Simulation summary

Pb₅GaIn₂Tl₂ in #123 by DFT (PBEsol) → average volume per atom 27.7 Å³ per atom
Bi2Th2O6Se in Pnnm by HSE06 hybrid DFT → average volume per atom 16.5 Å³ per atom
BiErO₄ in #13 by r2SCAN meta-GGA → largest principal value of the r2SCAN BTE lattice thermal conductivity tensor at 300 K 3.43 W/m-K
nickel dichromate in #14 by r²SCAN+U → G 25 GPa, elastic modulus (E) 57 GPa
Na4CrSbO6 in C2 by r²SCAN+U → maximum magnetic moment on an individual atom 2.49 μB, spontaneous magnetization 0.00 T, energy of the lowest non-ferromagnetic order relative to the ferromagnetic state -2 meV per magnetic atom
CdCs₂GeTe₄ in #70 by r²SCAN+rVV10 → magnetization M 0.00 μB/atom
(101̄2) CrYTeO₆ surface in #163 by r²SCAN+U → ionisation energy 5.35 eV
delafossite ScAgO₂ in #166, gap: G0W0, wavelength: 193, thickness: 500 by r²SCAN with independent particles and G0W0's gap, at long wavelengths → static refractive index in the independent-particle approximation 2.20, long-wavelength birefringence in the independent-particle approximation 0.095
RhGa3 in P42/mnm by r2SCAN meta-GGA → crystal density 7.50 g/cm3, signed distance to the hull of all other phases (positive above) 16 meV per atom, energy of cohesion 3.92 eV per atom, total density of states (TDOS) at EF 0.16 per eV per atom
Pb₃AsF₃ in #156 by rev-vdW-DF2 → magnetization M 0.00 μB/atom
silver zinc tin sulfide in #121 by r2SCAN meta-GGA → crystal density 4.78 g/cm3, signed distance to the hull of all other phases (positive above) 20 meV per atom, energy of cohesion 3.27 eV per atom; vs experimental value: Ag2ZnSnS4 (pirquitasite, I-4): density 4.822 g/cm³ (calculated from X-ray cell, X-ray diffraction)
chalcopyrite ZnSnAs2 in I-42d, (213) surface by r2SCAN meta-GGA (remark: may be polar) → surface energy σ 0.81 J/m2
SrClF₅ in #2 by PBE0 → magnetization M 0.00 μB/atom
(011̄2) TlCs₂IBr₂ surface in #164 by r2SCAN meta-GGA → ionisation energy 5.57 eV
(112) Ni₂FeMnB₄ surface in #44 by r2SCAN meta-GGA → surface energy σ 1.96 J/m2
B₂P₂O₇F₂ in #148 by r2SCAN meta-GGA → magnetization M 0.00 μB/atom
GaCd₂Ag₂AsSe₆ in #8 by r2SCAN meta-GGA → bulk modulus B 34 GPa
Al₂GaNi₂ in #164 by phonons alone in r²SCAN, at 300 K → electron λ_mfp (300 K, r2SCAN, any SOC correction applied) 26.6 nm, phonon-limited electrical resistivity at 300 K 5.76 μΩ cm
RbNaN₆ in #62 by HSE06, on the structure from r²SCAN+rVV10 → optical dielectric constant ε∞ calculated with HSE06 2.18
Lu₂GeO₅ in #58 by r²SCANh → high-frequency dielectric constant 2.98, lowest optical phonon frequency ω_opt(Γ) 70 cm^-1, frequency of the highest optical mode at the Γ point (LO–TO splitting included) 874 cm^-1
Cu₄O₃ in #141, temperature: 300 by Boltzmann equation in r²SCAN+U → mean fractional linewidth ⟨Γ/ω⟩ at T = 300 K from the r2SCAN+U phonon Boltzmann equation 1.03 %, wave-like tunneling fraction of the lattice thermal conductivity at 300 K from the Boltzmann transport equation with r2SCAN+U 2.88 %
delafossite CuSmO₂ by r²SCAN+U → average volume per atom 16.5 Å³ per atom; vs experimental value: volume 16.51 Å³/atom (diffraction)
Hg₅Pd₃Na in #38 by r2SCAN meta-GGA → magnetization M 0.00 μB/atom
Hg₁₁Ca₉O₂₀ in #2 by r²SCAN0 → theoretical bandgap 4.47 eV